First-principles data

With r²SCAN, we obtain for monoclinic CuNbO3 (space group C2) a theoretical least direct gap of 1.30 eV. Experiment gives CuNbO3 (C2/m) a smallest direct gap of 2.09 eV (powder, diffuse reflectance).